{"formula": "Ba2O6SbV", "sg": "#6", "xc": "PBE", "magnetic moment [μB/atom]": 0.1}
{"formula": "InGaAl2N4", "sg": "P-6m2", "case": "at 8 GPa", "xc": "r2SCAN", "change in volume [%]": -4.055}
{"formula": "AlIrMo2", "sg": "#123", "xc": "PBEsol", "resistivity times mean free path, ρλ (mean over directions) [10⁻¹⁶ Ω m²]": 16.61, "resistivity times mean free path, ρλ (in the basal plane) [10⁻¹⁶ Ω m²]": 13.09, "resistivity times mean free path, ρλ (along c) [10⁻¹⁶ Ω m²]": 35.92, "Poisson's ratio (Hill average)": 0.305, "longitudinal speed of sound in a polycrystal [km/s]": 5.811, "transverse speed of sound in a polycrystal [km/s]": 3.079}
{"formula": "CdPbS5Sn2Zn", "sg": "#107", "xc": "PBE", "density [g/cm³]": 5.546, "mean distance to the nearest neighbour [Å]": 2.590, "lattice constant a [Å]": 4.091, "lattice constant c [Å]": 28.00, "mean distance from the Zn site to its 6 nearest neighbours [Å]": 2.721}
{"formula": "tetragonal Cu2S", "xc": "LDA", "volume [Å³/atom]": 14, "experimental value": "volume 15.02 Å³/atom (diffraction)"}
{"formula": "antifluorite Rb2Se", "sg": "#225", "case": "under an applied pressure of 1 GPa", "xc": "SCAN", "volume [Å³/atom]": 41, "experimental value": "Rb2Se (Fm-3m) at ambient pressure: volume 42.97 Å³/atom (diffraction)"}
{"formula": "zincospiroffite (O8Te3Zn2)", "xc": "HSE06@PBE", "calculated band gap [eV]": 4.8, "experimental value": "band gap 3.75 eV (single crystal, optical absorption)"}
{"formula": "1T-IrTe2", "xc": "LDA", "volume [Å³/atom]": 24, "experimental value": "IrTe2 (C2): volume 23.77 Å³/atom (100 K, diffraction)"}